Cd2NH (R-3m); LDA; elastic modulus C44: -43.88 GPa
MgZn2Te3 (Imm2); optB88-vdW; ΔH_f: -0.6 eV per atom
Ba3Ti2S6 (I4/mmm), biaxially strained by -0.5% in the (001) plane; rev-vdW-DF2; electronic DOS in a window of about ±0.4 eV centered on the Fermi energy: 0.630 states/eV per atom; spin polarization around the Fermi energy: 9.75 %; largest on-site spin moment: 0.127 μB
eta-Ti3N2 (R-3m), at a pressure of 20 GPa; HSE12; lowest zone-center optical phonon frequency (negative if imaginary): 185.3 cm-1
Mn2FeSn (F-43m); BLYP; total magnetic moment per atom: 2.0 Bohr magnetons per atom; vs expt.: Mn2FeSn (alloy, P63/mmc): saturation moment per atom 1.045 μB (5 K, neutron powder diffraction)
ordered In0.8Al0.2P0.8Sb0.2 (R3m); r²SCAN; calculated E_g (direct): 0.596 eV
ZrPd4Pt4 (Cm); r²SCAN; average volume per atom: 16 Å³ per atom
Ba3GeO (Imma); PBEsol; K_0: 42 GPa
ordered AuBr0.5I0.5 (P-42_1m); DSH; calculated E_g (direct): 3.087 eV
2H-SnS2 (P-3m1), +0.8% uniaxial strain along [11-20]; PET-OMAD-S+D3(BJ) (machine-learned potential); elastic strain energy: 0.472 meV atom⁻¹; axial stress under uniaxial loading (tensile positive): 0.872 GPa
Mg2ZnTe3 (P6_3/mcm); r²SCAN; lowest zone-center optical phonon frequency (negative if imaginary): 56.27 cm-1; Tr(κ_L)/3 at 300 K: 1.837 W/(m·K); κ_L perpendicular to c at 300 K: 1.758 W/(m·K); c-axis lattice thermal conductivity at 300 K: 1.996 W/(m·K); average κ_L at 300 K (isotopically pure): 1.862 W/(m·K)
In5GaAs3PSb2 (P1), biaxially strained by -1.2% in the (010) plane; PET-MAD-S 1.6 (machine-learned potential) (remark: without LO-TO splitting); top zone-centre optical mode: 306 cm-1
RuB (Immm); LDA; electronic DOS in a window of about ±0.2 eV centered on the Fermi energy: 0.289 states/eV per atom; mean Fermi velocity ⟨v_F⟩: 6.491 10⁵ m/s; relative energy E_rel (reference: P-6m2 structure): 23.71 meV atom⁻¹
TiGaSi (Cmcm), at a pressure of 6 GPa; PET-OMat-S (machine-learned potential); lowest zone-center optical phonon frequency (negative if imaginary): 108.0 cm-1
chalcopyrite ZnGeAs2, +3.6% biaxial strain in (110), no Poisson relaxation; PBEsol (remark: without LO-TO splitting); top zone-centre optical mode: 250 cm-1; vs expt.: unstrained ZnGeAs2 (I-42d): highest zone-centre phonon 276 cm⁻¹ (room-temperature micro-Raman)
Mg2SnGeO6 (R3); HSE06; calculated band gap E_g: 5.0 eV
Li3PSe4 (Pmn2_1); LMBJ; calculated band gap E_g: 2.7 eV
Ga5NP3As (Imm2); PET-OMAD-S (machine-learned potential) (remark: without LO-TO splitting); top zone-centre optical mode: 463 cm-1
LaPdSi (P-6m2), uniaxially strained by +2.4% along [1-100]; HISS+SOC; electronic DOS in a window of about ±0.2 eV centered on the Fermi energy: 0.535 states/eV per atom; mean Fermi velocity ⟨v_F⟩: 5.276 10⁵ m/s; elastic strain energy: 3.366 meV atom⁻¹; axial stress under uniaxial loading (tensile positive): 1.847 GPa
ScCa2BiO6 (R3); HSE06; calculated band gap E_g: 3.9 eV
SnC (Imm2), in the unit cell of GeC; PBEsol+D3(BJ); calculated band gap E_g: 0.0 eV
Hf2TiCN2 (Imm2); HSE06; calculated band gap E_g: 0.0 eV
SbBr3 (P-1), at 4 GPa; HSE06+D3(BJ) (remark: without LO-TO splitting); top zone-centre optical mode: 215 cm-1
Na4Br2IClF4 (Amm2); r²SCAN; ΔH_f: -1.9 eV per atom